DFT results

In experiments on InYBa2Se5 (Cmc21), the band gap is 2.31 eV (powder, diffuse reflectance). We ran CAM-B3LYP on orthorhombic InYBa$_2$Se$_5$ in Cmc2$_1$ (on the r2SCAN+rVV10 structure) and found that its calculated E$_g$ is 4.56 eV. In the lab, NiPS3 (C2/m) shows a band gap of 1.6 eV (monoclinic, approximate). When monoclinic nickel phosphorus trisulfide (NiPS$_3$) in C2/m (on the r2SCAN+rVV10 structure) is calculated with B3LYP, the calculated E$_g$ is 3.00 eV.